Computed values

Ta2ZrC3 (P-3m1, trigonal), +0.8% uniaxial strain along [0001] by r2SCAN => lattice parameter a 3.200 Å, c-axis lattice parameter 7.934 Å, crystallographic density D_x 11.54 g/cc, mean nearest-neighbour distance 2.254 Å, minimum first-shell distance around Ta 2.235 Å, longest Ta–X distance (X = first-shell neighbor) 2.252 Å
Mo5W (P4/mmm, tetragonal), -2.4% uniaxial strain along [001] by PBEsol => lattice parameter a 3.155 Å, c-axis lattice parameter 9.184 Å, crystallographic density D_x 12.06 g/cc, mean nearest-neighbour distance 2.704 Å, minimum first-shell distance around Mo 2.703 Å, longest Mo–X distance (X = first-shell neighbor) 2.709 Å
ZrSb2 (zirconium diantimonide) (Fddd, orthorhombic), -0.75% biaxial strain in the (100) plane by PBE => lattice parameter a 5.660 Å, unit-cell parameter b 9.322 Å, c-axis lattice parameter 10.60 Å, crystallographic density D_x 7.953 g/cc, mean nearest-neighbour distance 3.080 Å, minimum first-shell distance around Sb 3.080 Å
ordered NiSi0.75Ge0.25 (Pm, monoclinic), +1% uniaxial strain along [100] by PBE => lattice parameter a 5.306 Å, unit-cell parameter b 3.352 Å, c-axis lattice parameter 5.695 Å, crystallographic density D_x 6.420 g/cc, mean nearest-neighbour distance 2.308 Å, minimum first-shell distance around Si 2.286 Å
ZnFe11O16 (P-4m2, tetragonal) by PBE+U => lattice parameter a 6.118 Å, c-axis lattice parameter 8.504 Å
Mn2CuAgAs2 (P-4m2, tetragonal) by PBEsol => lattice parameter a 3.653 Å, c-axis lattice parameter 6.693 Å, crystallographic density D_x 8.016 g/cc, mean nearest-neighbour distance 2.480 Å
ScAlTe2H2 (Pmm2), at 12 GPa by PBEsol => lattice parameter a 3.385 Å, unit-cell parameter b 3.825 Å, c-axis lattice parameter 6.579 Å, crystallographic density D_x 6.416 g/cc, mean nearest-neighbour distance 2.208 Å, minimum first-shell distance around H 1.898 Å
Pt2Fe15Gd2B3 (R-3m, rhombohedral) by PBE+U => lattice parameter a 8.778 Å, c-axis lattice parameter 12.65 Å
AgCuCoIn (F-43m), at 10 GPa by PBEsol => lattice parameter a 6.026 Å, crystallographic density D_x 10.48 g/cc, mean nearest-neighbour distance 2.609 Å, In-site bond length averaged over the 8 nearest neighbours 2.609 Å
SrPbTi2O6 (Pmm2), -0.75% biaxial strain in the (010) plane by PBEsol => lattice parameter a 3.863 Å, unit-cell parameter b 7.835 Å, c-axis lattice parameter 3.966 Å, crystallographic density D_x 6.730 g/cc, mean nearest-neighbour distance 2.030 Å, minimum first-shell distance around Sr 2.645 Å
Si5P6O25 (R-3) by PBE => lattice parameter a 7.981 Å, c-axis lattice parameter 24.38 Å, crystallographic density D_x 2.691 g/cc, mean nearest-neighbour distance 1.565 Å, minimum first-shell distance around Si 1.607 Å, longest Si–X distance (X = first-shell neighbor) 1.804 Å
Ba2GaVO6 (Fm-3m) by PBE+U => lattice parameter a 7.982 Å
Zn2SiGeP4 (Pc, monoclinic), +1.2% biaxial strain in the (010) plane by r2SCAN => lattice parameter a 6.324 Å, unit-cell parameter b 6.477 Å, c-axis lattice parameter 9.968 Å, crystallographic density D_x 3.737 g/cc, mean nearest-neighbour distance 2.294 Å, minimum first-shell distance around Ge 2.327 Å
Pt2FeCuF12 (P-1, triclinic), -0.75% uniaxial strain along [100] by PBEsol => lattice parameter a 5.029 Å, unit-cell parameter b 5.449 Å, c-axis lattice parameter 8.764 Å, crystallographic density D_x 6.024 g/cc, mean nearest-neighbour distance 1.955 Å, minimum first-shell distance around Cu 2.016 Å
Al8C3N4 (R-3m, rhombohedral), at 2.5 GPa by PBEsol => lattice parameter a 3.201 Å, c-axis lattice parameter 55.22 Å, crystallographic density D_x 3.129 g/cc, mean nearest-neighbour distance 1.881 Å, minimum first-shell distance around N 1.837 Å, longest N–X distance (X = first-shell neighbor) 1.967 Å [measured: Al8C3N4 (21R, R-3m) at ambient pressure: a = 3.211, c = 55.08 Å; Al8C3N4 (R-3m) at ambient pressure: density = 3.05 g/cm³]
TiCu3O4 (P2/m), at 1.5 GPa by r2SCAN => lattice parameter a 5.411 Å, unit-cell parameter b 2.950 Å, c-axis lattice parameter 6.001 Å, crystallographic density D_x 5.530 g/cc, mean nearest-neighbour distance 1.865 Å
GaInY2O6 (P-6m2, hexagonal), +1% biaxial strain in the (0001) plane by PBEsol => lattice parameter a 3.626 Å, c-axis lattice parameter 11.67 Å, crystallographic density D_x 5.727 g/cc, mean nearest-neighbour distance 2.062 Å, minimum first-shell distance around Ga 1.847 Å, longest Ga–X distance (X = first-shell neighbor) 2.093 Å
SnZnS2 (P4mm, tetragonal), at 1 GPa by rev-vdW-DF2 => lattice parameter a 4.803 Å, c-axis lattice parameter 3.766 Å, crystallographic density D_x 4.744 g/cc, mean nearest-neighbour distance 2.504 Å, Zn-site bond length averaged over the 4 nearest neighbours 2.407 Å
ordered Si0.5Ge0.25Sn0.25 (P-4m2, tetragonal), +1% biaxial strain in the (110) plane by r2SCAN => lattice parameter a 4.086 Å, c-axis lattice parameter 5.858 Å, crystallographic density D_x 4.202 g/cc, mean nearest-neighbour distance 2.484 Å, minimum first-shell distance around Sn 2.578 Å, longest Sn–X distance (X = first-shell neighbor) 2.578 Å
antiferroelectric orthorhombic lead hafnium oxide by PBE => lattice parameter a 5.898 Å, unit-cell parameter b 11.78 Å, c-axis lattice parameter 8.239 Å, crystallographic density D_x 10.07 g/cc, mean nearest-neighbour distance 2.165 Å, minimum first-shell distance around Hf 2.047 Å [measured: a = 5.858, b = 11.722, c = 8.225 Å (diffraction, on the paper's own axes)]
Sn2NaAs2 (R-3m, rhombohedral), -0.5% biaxial strain in the (0001) plane by PBEsol => lattice parameter a 3.983 Å, c-axis lattice parameter 27.61 Å, crystallographic density D_x 5.386 g/cc, mean nearest-neighbour distance 2.758 Å, minimum first-shell distance around As 2.679 Å, longest As–X distance (X = first-shell neighbor) 2.679 Å [measured: unstrained Sn2NaAs2 (rhombohedral layered Zintl phase, R-3m): a = 4, c = 27.562 Å (hexagonal setting, powder XRD)]
V2Ta5C6Si (R3m, rhombohedral) by r2SCAN => lattice parameter a 3.106 Å, c-axis lattice parameter 57.31 Å, crystallographic density D_x 11.51 g/cc, mean nearest-neighbour distance 2.194 Å, minimum first-shell distance around Si 2.750 Å, longest Si–X distance (X = first-shell neighbor) 3.106 Å
TaNbGa6 (P4/mmm) by r2SCAN => lattice parameter a 3.790 Å, c-axis lattice parameter 8.690 Å, crystallographic density D_x 9.211 g/cc, mean nearest-neighbour distance 2.680 Å, minimum first-shell distance around Ta 2.680 Å, longest Ta–X distance (X = first-shell neighbor) 2.879 Å
CrWTaN3 (P3m1, trigonal) by r2SCAN => lattice parameter a 2.886 Å, c-axis lattice parameter 8.440 Å, crystallographic density D_x 12.52 g/cc, mean nearest-neighbour distance 2.121 Å